Computed values

* half-Heusler MnNiSb (F-43m): DFT-PBEsol (remark: without LO-TO splitting) highest zone-center phonon 241 cm⁻¹
* cubic calcium fluoride: DFT-r2SCAN (remark: without LO-TO splitting) highest zone-center phonon 327 cm⁻¹; vs experimental value: highest zone-centre phonon 320 cm⁻¹ (fluorite, Raman spectroscopy)
* tetragonal Au<sub>2</sub>CuSn (No. 99): DFT (LDA) (remark: doubtful) mean Fermi velocity 9.361 10⁵ m/s
* Na3Bi (Fm-3m): MACE-MPA-0 (machine-learned potential) volume 28.4 Å³ per atom